Computed values

## Ge4SSeTe2 (space group No. 6), 2D slab, number of layers: 2
HSE06@PBE results
calculated bandgap: 0.53 eV

## TiMoN2, (10-10)-oriented film, ca. 7 Å thick, outermost nitrogen exchanged for carbon
PBE results
calculated bandgap: 0.00 eV

## zinc-blende GaP (space group F-43m), (110) surface, 21.1 Å film
PBE+D3 results
calculated bandgap: 1.06 eV
experiment: bulk GaP (zincblende, F-43m): band gap 2.25 eV (300 K)

## NiCu2Al3, (10-10) film, about 7 Å thick ({211} on the underlying cubic axes)
PBEsol results
calculated bandgap: 0.00 eV

## Lu2Si3N4O3 (space group No. 113), (100) surface plane, 7.6 Å thick
PBE results
calculated bandgap: 1.25 eV

## MgZnO2 (space group No. 65)
PBE+D3 results
calculated bandgap: 2.04 eV
experiment: MgZnO2 (alloy, P63mc): band gap 4.5 eV (film)

## aluminum antimonide (AlSb) (space group No. 216)
PBE+D4 results
calculated bandgap: 1.21 eV
experiment: band gap 1.6 eV (300 K)

## K3Ag6NbP2S12 (space group I222)
PBE results
calculated bandgap: 1.16 eV

## spinel LiTi2O4
r2SCAN results
calculated bandgap: 0.00 eV

## iridium (Ir), (111)-oriented film, ca. 11 Å thick, outermost iridium exchanged for ruthenium
RPBE results
calculated bandgap: 0.00 eV

## Cd2PCl (space group P3m1), (11-20) surface, 4.3 Å film
HSE06 results
calculated bandgap: 2.81 eV

## In3P2As (space group No. 44), (100) surface plane, 8.3 Å thick
HSE06@PBE results
calculated bandgap: 1.84 eV

## CaGa2P2 (space group P63/mmc), (11-20) surface, 7.7 Å film
HSEsol results
calculated bandgap: 0.57 eV

## AuAg9InBi (space group No. 38)
WC results
calculated bandgap: 0.00 eV

## Mg2AlTaO6 (space group Fm-3m)
HSE06@PBE results
calculated bandgap: 3.11 eV

## molybdomenite (lead selenite), 2D slab, number of layers: 2
HSE06@PBE results
calculated bandgap: 4.41 eV
experiment: bulk PbSeO3 (P21/m): band gap 3.17 eV

## hafnium titanate (HfTiO4) (space group No. 113), (100) surface plane, 4.7 Å thick
AM05 results
calculated bandgap: 3.66 eV
experiment: HfTiO4 (orthorhombic, Pbcn): optical gap 3.42 eV (film, annealed, indirect allowed transition, XPS Hf:Ti 0.38:0.62, optical absorption)

## BiSbSeTe2 (space group R3m), sheet, 3 layers
PBEsol+D3(BJ) results
calculated bandgap: 0.25 eV

## TaNi3 (space group No. 59), (100) surface plane, 6.4 Å thick
optB88-vdW results
calculated bandgap: 0.00 eV

## Ge2SSe (space group No. 26), 2D slab, number of layers: 2
HSE06 results
remark: doubtful: the step to a band edge, which was taken from another method's bands, may not hold here
calculated bandgap: 1.82 eV
experiment: bulk Ge2SSe (alloy, Pnma): band gap 1.28 eV (optical absorption)

## SrCaPBr (space group No. 123), (110) surface plane, 9.2 Å thick
revPBE+D3 results
calculated bandgap: 0.67 eV

## Zn2SiO4 (space group Pbam), (010) surface, 4.7 Å film
r2SCAN results
calculated bandgap: 2.17 eV
experiment: bulk Zn2SiO4 (willemite, R-3): band gap 5.4 eV

## InGaAlAs3 (space group No. 44), (100) surface plane, 6.2 Å thick
HSE06@PBE results
calculated bandgap: 0.73 eV

## TiCrC2 (space group No. 166), (11-20) surface plane, 4.4 Å thick
PBEsol results
calculated bandgap: 0.00 eV

## InGa3O6 (space group No. 8)
HSE06@PBE results
calculated bandgap: 3.29 eV
experiment: (In0.25Ga0.75)2O3 (alloy): band gap 4.55 eV (PLD film)

## PdNiGe (space group No. 38), (010) surface plane, 5.5 Å thick
r2SCAN results
calculated bandgap: 0.00 eV

## SnSi2S2O4 (space group No. 1)
HSE06@PBE results
calculated bandgap: 3.23 eV

## GeSi4 (space group No. 12), (100) surface plane, film thickness: 5.6 Å, termination: H
HSE06@PBE results
calculated bandgap: 2.60 eV
experiment: Si0.8Ge0.2 (alloy, amorphous): optical gap 1.62 eV (film, hydrogenated (a-Si1-xGex:H), glow discharge)

## WSTe (space group No. 160)
HSE06 results
calculated bandgap: 0.94 eV

## Ga3P2Sb (space group No. 156), (11-20) surface plane, 8.0 Å thick
PBEsol results
calculated bandgap: 0.82 eV
experiment: Ga3P2Sb (alloy, F-43m): band gap 1.65 eV (film)

## CsCl-type ScAg, (110) surface plane, 12.0 Å thick
PBE+SOC results
calculated bandgap: 0.00 eV

## Ga2AlAs3 (space group No. 44)
vdW-DF-cx results
calculated bandgap: 0.59 eV